NbPt7 (Fm-3m); GFN1-xTB (tight binding); compression modulus 176 GPa
TaScBa2O6 (P4/mmm); MACE-MPA-0 (machine-learned potential); compression modulus 147 GPa
Cd2BO3F (R-3c); PBEsol; compression modulus 67 GPa
rock-salt YP (Fm-3m); PBEsol; compression modulus 92 GPa
Ba4BiO6 (R-3c); MACE-MPA-0 (machine-learned potential); compression modulus 67 GPa
Ga3Au4La (P4/mmm); HISS; compression modulus 101 GPa
RuV2 (I4/mmm); PBEsol; compression modulus 256 GPa
MoZnO4 (Cmcm); PET-OMat-S (machine-learned potential); compression modulus 58 GPa
MnTe (F-43m); LDA (remark: not the ground state); compression modulus 32 GPa [experimental value: MnTe (F-43m): bulk modulus 37 GPa (film, from Brillouin-scattering elastic constants)]
K2LiSb (Cmcm); optPBE-vdW; compression modulus 15 GPa
Pt2Cu3Ti5 (P3m1); PET-OMat-S (machine-learned potential); compression modulus 128 GPa
Zn6Cu4PtPd (I4/mmm); PBEsol; compression modulus 150 GPa